| formula | space group | functional | remark | heat of formation [eV/atom] | lab value |
|---|---|---|---|---|---|
| K2PbSnAs2 | P3m1 | r²SCAN | - | -0.49 | - |
| Ta3Mo5 | Amm2 | LDA | doubtful: it includes the strain energy of another functional's geometry | -0.12 | - |
| Pb2CrSbO6 | C2/m | optPBE-vdW | - | -1.60 | - |
| PdSiS3 | C2/m | rev-vdW-DF2 | doubtful: it includes the strain energy of another functional's geometry | -0.62 | - |
| mercury indium selenide | P-42m | mBEEF | - | -0.50 | - |
| Li2AcGaSe3S | Cm | r²SCAN | - | -1.57 | - |
| V3Ru intermetallic | Cmcm | r2SCAN+rVV10 | - | -0.34 | - |
| copper indium bismuth selenide (CuIn2BiSe2) | I-4m2 | PBEsol+SOC | doubtful: it includes the strain energy of another functional's geometry | -0.17 | - |
| ZnY2GeO6 | R-3 | GGA-PBEsol | - | -2.61 | - |
| tin lead oxide (Sn2PbO6) | Cm | WC | - | -1.31 | - |
| TaPtAl intermetallic | F-43m | SevenNet-0 (machine-learned potential) | - | -0.65 | - |
| ZrMnAu4 intermetallic | C2/m | r²SCAN | - | -0.48 | - |
| CaAg2Te2 | P-3m1 | WC | - | -0.61 | - |
| V4InGeN2 | P-6m2 | optB86b-vdW | - | -0.78 | - |
| Hf5Hg intermetallic | P4/mmm | TM | - | -0.05 | - |
| magnesium metastannate | P2_1/m | RPA@r2SCAN | - | -2.16 | - |
| Hf2Ru3Sn intermetallic | P-3m1 | RPA@r2SCAN | - | -0.75 | - |
| TaCu intermetallic | P-6m2 | HSE | - | 0.32 | - |
| Ba3ZnO4 | Cmmm | r2SCAN+D4 | doubtful: it includes the strain energy of another functional's geometry | -2.25 | - |
| SrNbO3 | Imma | rSCAN | doubtful: it includes the strain energy of another functional's geometry | -3.04 | - |
| MgSiS3 | R-3 | WC | doubtful: it includes the strain energy of another functional's geometry | -0.91 | - |
| Ni2CuAl intermetallic | I4/mmm | GGA-PBEsol | - | -0.40 | Ni2CuAl (alloy, Pm-3m): formation enthalpy = -155.6 kJ/mol, or -0.4032 eV/atom (high-temperature direct reaction calorimetry) |
| magnesium cadmium mercury telluride (Mg2CdHgTe4) | P3m1 | SevenNet-l3i5+D3(BJ) (machine-learned potential) | - | -0.51 | - |
| barium tin sulfide (BaSnS2) | P2_1/m | r²SCAN | - | -1.43 | - |
| Au3Zn intermetallic | P4/mmm | SOGGA11 | - | -0.12 | - |
| barium nickel oxide (BaNi4O8) | R-3m | HSE | doubtful: it includes the strain energy of another functional's geometry | -1.25 | - |
| Ni4CuAgAl6 intermetallic | C2/m | r²SCAN | - | -0.46 | - |
| strontium gallium hydride (SrGaH5) | F-43m | GGA-PBEsol | - | -0.24 | - |
| ordered Ni2Ge0.5Si0.5 | P4/mmm | HSE | - | -0.28 | - |
| lanthanum copper phosphide (LaCuP2) | I-4m2 | r²SCAN | - | -1.00 | - |
| ordered Sn0.375Si0.625 | P-43m | r²SCAN | - | 0.15 | - |
| Na3NbS2Se2 | Fmm2 | RPA@r2SCAN | - | -1.22 | - |